Calculated properties

According to DFT (r2SCAN), Al₆Ca₁₀Si₁₃N₃₀ [P1, No. 1] has a volume of 11.7 Å³/atom. At the r²SCAN+U level, ZrAlMnO₅ [Cc, No. 9] shows a volume of 10.3 Å³/atom. At the r²SCAN+rVV10 level, MoScSbO₆ [Cmmm, No. 65] shows a volume of 11.6 Å³/atom. According to r²SCAN+rVV10, RhLu₃O₆ [Ia3̄, No. 206] has a volume of 13.1 Å³/atom. According to DFT (r2SCAN), ZnCoB [P1̄, No. 2] has a volume of 10.1 Å³/atom. At the DFT (r2SCAN) level, Be₂MnNb [R3̄m, No. 166] shows a volume of 11.9 Å³/atom. According to DFT (r2SCAN), diphosphorus pentaselenide (P₂Se₅) [P1̄, No. 2] (without spin polarization) has a volume of 30.4 Å³/atom. Measurements on P2Se5 (P21/c) find a volume of 26.97 Å³/atom (295 K, diffraction). At the DFT (r2SCAN) level, antiperovskite Rb3AuO [Pm-3m] shows a volume of 33.4 Å³/atom. When Rb3AuO (Pm-3m) is measured, the volume is 33.29 Å³/atom (diffraction). According to DFT (r2SCAN), Fe₂B₃ [Cmcm, No. 63] has a volume of 7.8 Å³/atom. At the DFT (r2SCAN) level, InAgSb₂ [P4₂/mmc, No. 131] shows a volume of 35.3 Å³/atom. At the r²SCAN+rVV10 level, Sc₂MgNa₂Te₅ [P3m1, No. 156] shows a volume of 29.4 Å³/atom. According to DFT (r2SCAN), Ba2(AsO4)F [P4/nmm] has a volume of 21.0 Å³/atom. According to DFT (r2SCAN), Ru₂Ba₃P₄ [C2/m, No. 12] has a volume of 26.9 Å³/atom. At the DFT (r2SCAN) level, SrSc2IrO6 [R3] shows a volume of 12.0 Å³/atom. According to DFT (r2SCAN), PtAu2ZrO5 [Pm] has a volume of 13.2 Å³/atom. According to r²SCAN+rVV10, GaZnTe₂I [C222₁, No. 20] has a volume of 31.5 Å³/atom.